Task: estimate the optB88-vdW result for a 2D slab of SnSe2 (on the lattice of ZrSe2).
Answer: IP 6.05 eV

Task: estimate the PBE+D3(BJ) result for CuAlCl4 in P2/m, No. 10 (+1.2% uniaxial strain along [100]).
Answer: atomic volume 20.9 A^3/atom
Measurements on unstrained CuAlCl4 (Pna21) find a volume of 25.06 Å³/atom (293 K, diffraction).

Q: What does DFT (PBE) give for Y2MnTiO6 in P4/mmm, No. 123?
A: The net magnetic moment μ is 0.27 Bohr magnetons per atom.

Q: What does DFT (r2SCAN) give for SrMnAsBi in I4/mmm, No. 139?
A: The maximum spin magnetic moment on a single atom is 3.986 μ_B.

Q: What does MACE-MPA-0 (machine-learned potential) give for Cu3HgC in Pm-3m, No. 221 (+1.2% biaxial strain in the (001) plane)?
A: The atomic volume is 13.0 A^3/atom.

Task: estimate the DFT (r2SCAN) result for FeCoPdNi in Pmmm, No. 47.
Answer: average DOS within approximately ±0.2 eV of the Fermi level 0.445 states/eV per atom, average Fermi velocity 4.802 10⁵ m/s, degree of spin polarisation around E_F -37.30 % and maximum spin magnetic moment on a single atom 3.112 μ_B

Task: estimate the DFT (PBE) result for B2 NiAl.
Answer: lattice parameter a 2.894 Å, theoretical density 5.871 g/cm³ and average nearest-neighbor distance ⟨d_NN⟩ 2.506 Å
As measured, it has a = 2.886 Å (CsCl type (B2)) and a density of 5.9 g/cm³ (B2).

Q: What does DFT (LDA) give for AsNbO4 in Pmn21 (-1.2% uniaxial strain along [001])?
A: The calculated min. direct gap is 2.434 eV.

Q: What does DFT (PBEsol) give for Fe14CoNi in Cmmm (+1% biaxial strain in the (001) plane)?
A: The lattice parameter a is 5.648 Å, the unit cell dimension b is 8.003 Å, the c is 7.854 Å, the theoretical density is 8.414 g/cm³, the average nearest-neighbor distance ⟨d_NN⟩ is 2.413 Å and the shortest Co–neighbor distance in the first coordination shell is 2.403 Å.

Q: What does DFT (r2SCAN) give for BaSnZr2O6 in Pmm2, No. 25 (-3.6% biaxial strain in the (010) plane, other dimensions held)?
A: The electron effective mass is 0.80 m_0.

Task: estimate the DFT (PBE) result for Cd2HgZnS4 in P3m1, No. 156.
Answer: electron effective mass 0.09 m_0

Q: What does PET-MAD-S 1.6 (machine-learned potential) give for Y3AlN4 in P-43m, No. 215?
A: The ΔH_f is -1.55 eV/atom.

Q: What does DFT (PBE) give for Zr5Si3 in I4/mcm, No. 140?
A: The atomic volume is 19.2 A^3/atom.
In the lab, Zr5Si3 (P63/mcm) shows a volume of 18.71 Å³/atom (diffraction).

Q: What does DFT (PBEsol) give for LiBiWO6 in Imma, No. 74 (on the lattice of LiSbWO6)?
A: The electron effective mass is 0.86 m_0.

Q: What does DFT (r2SCAN) give for CdZn2Se3 in P3m1, No. 156 (P3m1 order with 17% unlike pairs)?
A: The ΔH_f is -0.79 eV/atom.

Q: What does DFT (r2SCAN) give for YScSi2O7 in C2 (+2.4% biaxial strain in the (001) plane)?
A: The electron effective mass is 2.08 m_0.